Computed values

Within r2SCAN, KCrSe2 (#227) is found to have an atomic volume of 23.2 Å³/atom. When Ta2Co (I4/mcm) is measured, the volume is 15.49 Å³/atom (diffraction). Ta2Co (Fd-3m) was studied in r2SCAN, where its atomic volume equals 15.7 Å³/atom. RbTcN2 (#122) was studied in r2SCAN+rVV10, where its atomic volume equals 18.2 Å³/atom. CaAgI3 (#12) was studied in r2SCAN+rVV10, where its atomic volume equals 37.2 Å³/atom. Within r2SCAN, ScBeAl (#189) (no spin) is found to have an atomic volume of 16.2 Å³/atom. W7Co4B7Te2 (#8) was studied in r2SCAN+rVV10, where its atomic volume equals 12.3 Å³/atom. Rb3(OH)3·2H2O (#44) was studied in r2SCAN+rVV10, where its atomic volume equals 13.5 Å³/atom. Si2O3ClF (#160) was studied in r2SCAN+rVV10, where its atomic volume equals 16.6 Å³/atom. Within r2SCAN, LiAlS2 (P41212) is found to have an atomic volume of 20.5 Å³/atom. Within r2SCAN, MnTcO3 (R-3) is found to have an atomic volume of 11.1 Å³/atom. Within r2SCAN+U, ordered Ba0.25Sr0.75CoO3 (#2) is found to have an atomic volume of 11.7 Å³/atom. Within r2SCAN, Ba7CaYFe (#166) is found to have an atomic volume of 54.1 Å³/atom. LaY2C (#166) was studied in PBE, where its atomic volume equals 26.7 Å³/atom. Within r2SCAN+rVV10, Bi4CdTe7 (#164) is found to have an atomic volume of 33.8 Å³/atom. Sr2Ga3 (#63) was studied in r2SCAN, where its atomic volume equals 27.9 Å³/atom. FeOsO4 (#149) was studied in r2SCAN+U, where its atomic volume equals 10.3 Å³/atom. Within r2SCAN+rVV10, NH4CrCl3 (#2) is found to have an atomic volume of 14.2 Å³/atom. I2O3 (#63) was studied in r2SCAN+rVV10, where its atomic volume equals 19.3 Å³/atom. Li5Cu2Al (#166) was studied in PBE, where its atomic volume equals 14.9 Å³/atom. Mg16ZrAl12 (#217) was studied in r2SCAN, where its atomic volume equals 19.4 Å³/atom. Within PBE, K5CuSb2 (R-3m) is found to have an atomic volume of 36.9 Å³/atom. In the lab, Rb2Cu2TiS4 (P42/mcm) shows a volume of 22.95 Å³/atom (153 K, diffraction). Rb2Cu2TiS4 (P42/mcm) was studied in PBE, where its atomic volume equals 23.8 Å³/atom. Experimentally, FeCO3 (R-3c) has a volume of 9.76 Å³/atom (diffraction). FeCO3 (#15) was studied in r2SCAN+U, where its atomic volume equals 9.8 Å³/atom. When Mn(OH)2 (P-3m1) is measured, the volume is 8.20 Å³/atom (300 K, diffraction). Within r2SCAN+rVV10, brucite-type Mn(OH)2 is found to have an atomic volume of 8.7 Å³/atom. CrU(PO4)2 (#8) was studied in r2SCAN+U, where its atomic volume equals 11.9 Å³/atom. LaPdGa2 (#63) was studied in r2SCAN, where its atomic volume equals 20.6 Å³/atom. RbMg2IO6 (#162) was studied in PBE, where its atomic volume equals 17.6 Å³/atom. NaCuMn2O6 (Cmcm) was studied in r2SCAN+rVV10, where its atomic volume equals 10.5 Å³/atom. Within r2SCAN+rVV10, LuCuSe2 (#156) is found to have an atomic volume of 22.0 Å³/atom. Within r2SCAN+rVV10, Rb4SnCl6 (#167) is found to have an atomic volume of 32.4 Å³/atom. L12 Fe3Al (Pm-3m) was studied in PBE, where its atomic volume equals 12.2 Å³/atom. Within PBEsol, LiZn2BO4 (#7) is found to have an atomic volume of 9.3 Å³/atom.